First-principles data

Within DFT-PBE, Ni substituting for Si in tetragonal WSi2 [I4/mmm] (1 in 18) is found to have a ΔE_sub of 1.23 eV.
A Sn_Ga center in GaIn₃Br₃ [Pm-3m] (substitution level 1/4) was studied in SevenNet-0 (machine-learned potential), where its ΔE_sub equals -0.45 eV.
A (001) film of Pt (about 10 Å thick, with Ni for the outermost Pt) was studied in DFT (LDA), where its net magnetization equals 0.56 Bohr magnetons per atom.
Within DFT-PBEsol, Al6SbAs5 [P31m] is found to have a K_0 of 69 GPa.
Within MACE-MPA-0 (machine-learned potential), Nb₄ZrHfC₂N₄ [C2/m] is found to have a volume of 11.5 Å³/atom.
AlB2-type zirconium diboride was studied in DFT-PBEsol, where its volume equals 10.1 Å³/atom. In experiments on it, the volume is 10.18 Å³/atom (diffraction).
Within PBE+D3(BJ), the (11-20) surface of AlGaAs2 [P3m1] (8.0 Å film) is found to have a calculated direct band gap of 1.742 eV.
A neutral V_O center (site 3 of 4) in SnSi₃O₈ [C2] (24-atom host supercell) was studied in DFT-PBE, where its calculated largest E_g near the Fermi energy equals 3.117 eV and its calculated gap between the highest occupied and lowest unoccupied levels equals 3.117 eV.